Benchmark for Pb8Y6OF32 (R-3)

Volume
- calculated, r²SCAN: 14.64 Å³/atom
- lab: 14.33 Å³/atom (diffraction)